First-principles data

## tetragonal intermetallic Ti4MoRu3 (P4/mmm)
vdW-DF-C09 results
electronic DOS in a window of about ±0.2 eV centered on the Fermi energy: 0.615 states/eV per atom

## monoclinic ordered Zr0.5Ti0.5Te2 (P2/m), -1.2% biaxial strain parallel to (100)
LDA+SOC results
remark: doubtful
electronic DOS in a window of about ±0.2 eV centered on the Fermi energy: 0.423 states/eV per atom

## orthorhombic ordered WSi0.5Ge0.5 (Cmmm), in the Ti2SiGe lattice
HSE06 results
electronic DOS in a window of about ±0.2 eV centered on the Fermi energy: 0.592 states/eV per atom
mean Fermi speed: 6.913 10⁵ m/s

## rhombohedral intermetallic Sr2PdCu (R3m)
HSE12 results
electronic DOS in a window of about ±0.2 eV centered on the Fermi energy: 0.565 states/eV per atom
mean Fermi speed: 5.585 10⁵ m/s

## orthorhombic silver antimonide (Ag3Sb) (Pmmn), +2.25% biaxial strain parallel to (010)
MS0 results
electronic DOS in a window of about ±0.2 eV centered on the Fermi energy: 0.209 states/eV per atom
strain energy per atom: 7.153 meV per atom
mean in-plane stress (negative in compression): 2.773 GPa

## tetragonal intermetallic LiHf2Ti (P4/mmm)
PBEsol results
electronic DOS in a window of about ±0.2 eV centered on the Fermi energy: 0.970 states/eV per atom
mean Fermi speed: 2.631 10⁵ m/s
Hill shear modulus: 36.61 GPa
VRH Young's modulus: 90.63 GPa
second-order elastic constant C11: 147.9 GPa
second-order elastic constant C12: 16.32 GPa

## tetragonal intermetallic Ti4CoAg (P4/mmm)
rMS-RPBEl results
electronic DOS in a window of about ±0.2 eV centered on the Fermi energy: 0.596 states/eV per atom
spin polarisation near the Fermi level: 5.56 %
maximum local spin moment: 1.027 Bohr magnetons

## orthorhombic Sb4O4TeS (Cmmm)
LDA results
electronic DOS in a window of about ±0.2 eV centered on the Fermi energy: 0.094 states/eV per atom

## tetragonal Pb2La4Ca2ON (I4/mmm), in the Ca2La4Sn2ON lattice
LDA results
electronic DOS in a window of about ±0.2 eV centered on the Fermi energy: 0.683 states/eV per atom

## cubic intermetallic VMnGa2 (F-43m)
PBEsol results
electronic DOS in a window of about ±0.2 eV centered on the Fermi energy: 0.179 states/eV per atom
mean Fermi speed: 2.225 10⁵ m/s

## cubic calcium gold nitride (Ca3AuN) (Pm-3m), uniaxially strained by +2.4% along [001]
HSE06 results
electronic DOS in a window of about ±0.2 eV centered on the Fermi energy: 0.445 states/eV per atom
strain energy per atom: 3.453 meV per atom
uniaxial stress (+ tensile, − compressive): 2.025 GPa

## hexagonal vanadium diboride
SCAN results
electronic DOS in a window of about ±0.2 eV centered on the Fermi energy: 0.381 states/eV per atom
mean Fermi speed: 5.083 10⁵ m/s

## tetragonal intermetallic Nb3RuMo4 (P4/mmm)
r2SCAN+SOC results
electronic DOS in a window of about ±0.2 eV centered on the Fermi energy: 0.905 states/eV per atom

## Sc2Y (I4/mmm)
LDA results
electronic DOS in a window of about ±0.2 eV centered on the Fermi energy: 1.590 states/eV per atom
mean Fermi speed: 2.788 10⁵ m/s

## Nb2B (R-3m)
vdW-DF3-opt2 results
electronic DOS in a window of about ±0.2 eV centered on the Fermi energy: 1.024 states/eV per atom

## bcc tungsten, uniaxially strained by +1.5% along [110]
MS2 results
electronic DOS in a window of about ±0.2 eV centered on the Fermi energy: 0.451 states/eV per atom
mean Fermi speed: 8.124 10⁵ m/s
Drude ħω_p (rms average over x, y and z): 7.538 eV
mean ρ0 × λ over crystal directions: 8.437 10⁻¹⁶ Ω m²
measured: W (Im-3m): product of resistivity and mean free path = 10.1 10⁻¹⁶ Ω m² (film, by Fuchs' model, Fuchs-Sondheimer fit of resistivity against thickness); unstrained W (Im-3m): plasma energy = 6.2 eV (295 K, Drude fit)

## tetragonal intermetallic Ru3Pt2Ni (P4/mmm), +1.5% biaxial strain parallel to (100)
LDA results
electronic DOS in a window of about ±0.2 eV centered on the Fermi energy: 1.334 states/eV per atom
strain energy per atom: 10.83 meV per atom
mean in-plane stress (negative in compression): 8.309 GPa

## cubic hafnium copper sulfide (HfCu3S4) (P-43m)
HSE12s+SOC results
remark: doubtful: the average over energy may be far from the value at the Fermi level itself, and can even change the other way
electronic DOS in a window of about ±0.2 eV centered on the Fermi energy: 0.857 states/eV per atom

## tetragonal intermetallic MgCu2Ga (P4/mmm), +1.2% shear deformation between [100] and [001]
r2SCAN-L results
electronic DOS in a window of about ±0.2 eV centered on the Fermi energy: 0.275 states/eV per atom
mean Fermi speed: 10.64 10⁵ m/s
strain energy per atom: 0.607 meV per atom
shear component of the stress tensor: 0.704 GPa

## monoclinic MoP2 (molybdenum diphosphide) (C2/m), under biaxial strain of +3% in the (001) plane, other dimensions fixed
r²SCAN results
electronic DOS in a window of about ±0.2 eV centered on the Fermi energy: 0.294 states/eV per atom
strain energy per atom: 32.15 meV per atom
mean in-plane stress (negative in compression): 10.80 GPa

## MgScTiCSn (Pmmm), +0.75% uniaxial strain along [010]
HSE03 results
electronic DOS in a window of about ±0.2 eV centered on the Fermi energy: 0.448 states/eV per atom
strain energy per atom: 0.520 meV per atom
uniaxial stress (+ tensile, − compressive): 1.335 GPa

## tetragonal intermetallic TiAl4 (I4/mmm)
PBEsol results
electronic DOS in a window of about ±0.2 eV centered on the Fermi energy: 0.497 states/eV per atom

## hexagonal Mn3Ge (P63/mmc), +2.4% biaxial strain parallel to (11-20)
r2SCAN+rVV10 results
electronic DOS in a window of about ±0.2 eV centered on the Fermi energy: 0.773 states/eV per atom
spin polarisation near the Fermi level: -40.39 %
maximum local spin moment: 3.711 Bohr magnetons
measured: unstrained Mn3Ge (hexagonal, breathing kagome, P63/mmc): ordered moment = 2.2 μB (for Mn, 10 K, polarized neutron diffraction)

## orthorhombic titanium vanadium molybdenum nitride (Ti2VMoN2) (Imm2), [001] axis strained by -3%, remaining dimensions unchanged
HISS+SOC results
electronic DOS in a window of about ±0.2 eV centered on the Fermi energy: 0.384 states/eV per atom

## tetragonal Ag2MgSbS4 (I-42m), in the MgCu2SbS4 lattice
LDA results
electronic DOS in a window of about ±0.2 eV centered on the Fermi energy: 0.323 states/eV per atom

## rhombohedral intermetallic Ca2Rh3Cd (R-3m), in the Ca2Rh3Zn lattice
rVV10 results
electronic DOS in a window of about ±0.2 eV centered on the Fermi energy: 0.757 states/eV per atom

## Ga3AlN3P (P3m1)
HSE12 results
electronic DOS in a window of about ±0.2 eV centered on the Fermi energy: 0.018 states/eV per atom

## rhombohedral Ge2TiNbO6 (R3)
rVV10 results
electronic DOS in a window of about ±0.2 eV centered on the Fermi energy: 0.507 states/eV per atom

## Zr2WC2 (R3m), on the lattice of Ti2WC2
r²SCAN results
electronic DOS in a window of about ±0.2 eV centered on the Fermi energy: 0.440 states/eV per atom
Drude ħω_p (rms average over x, y and z): 2.475 eV
basal-plane Drude plasma energy ħω_p: 2.524 eV
Drude ħω_p (c-axis component): 2.375 eV
mean ρ0 × λ over crystal directions: 20.68 10⁻¹⁶ Ω m²
resistivity–mean free path product in the basal plane: 20.12 10⁻¹⁶ Ω m²

## tetragonal intermetallic ScAgPdIn (I-4m2), in the ScIrPdIn lattice
PBEsol results
electronic DOS in a window of about ±0.2 eV centered on the Fermi energy: 0.481 states/eV per atom
mean Fermi speed: 4.640 10⁵ m/s

## cubic intermetallic MgZrIrCu (F-43m)
WC results
electronic DOS in a window of about ±0.2 eV centered on the Fermi energy: 0.666 states/eV per atom
mean Fermi speed: 4.128 10⁵ m/s

## cubic copper indium carbide (Cu3InC) (Pm-3m), in the Ni3InC lattice
r²SCAN results
electronic DOS in a window of about ±0.2 eV centered on the Fermi energy: 0.264 states/eV per atom